HSE06 hybrid DFT predicts that CsHS (P2₁/m) has a volume of 31.9 Å³ per atom.

DFT (PBEsol) predicts that Li₆OTe₂ (P3̄m1) has a volume of 16.0 Å³ per atom.

r2SCAN+SOC gives HfTaMo₄ (Cmmm) a volume of 16.7 Å³ per atom.

Experiment gives Li2TiF6 (P42/mnm) a volume of 10.64 Å³/atom (diffraction). LAK gives Li₂TiF₆ (P3̄1m) a volume of 10.0 Å³ per atom.

PET-OMat-S (machine-learned potential) gives LaScN₂ (P3m1) a volume of 14.9 Å³ per atom.

DFT (PBEsol) predicts that SnGeSi (P3̄m1) (+4.5% biaxial strain parallel to (0001)) has a volume of 27.2 Å³ per atom.

HISS gives HfTa₂O₄ (I4₁/amd) a volume of 10.9 Å³ per atom.

HSE12+SOC gives LuTaS4 (C2/c) (+1.5% uniaxial strain along [001]) a volume of 21.1 Å³ per atom.

optB88-vdW gives LiCuS (Cmcm) a volume of 15.4 Å³ per atom.

GFN1-xTB (tight binding) predicts that Pb₇HgTe₈ (Pmmm) has a volume of 29.8 Å³ per atom.

r2SCAN meta-GGA predicts that Ga₂AlIn₂Sb₅ (R3m) has a volume of 31.5 Å³ per atom.

MACE-MPA-0 (machine-learned potential) gives SrMgTl2 (Fm-3m) a volume of 29.2 Å³ per atom.

DFT (PBEsol) predicts that Mo₄C (I4₁/amd) has a volume of 13.6 Å³ per atom.

As measured, SrZnO2 (Pnma) at ambient pressure has a volume of 13.90 Å³/atom (diffraction). HSE06 hybrid DFT gives SrZnO₂ (R3̄m) (P = 3 GPa) a volume of 18.0 Å³ per atom.

MACE-MPA-0+D3(BJ) (machine-learned potential) predicts that HgPtCl₆ (C2/m) ([001] axis strained uniaxially by -1.5%) has a volume of 24.8 Å³ per atom.

r2SCAN meta-GGA predicts that TeSeO₆ (R3̄) ([0001] axis strained uniaxially by +1.2%) has a volume of 10.5 Å³ per atom.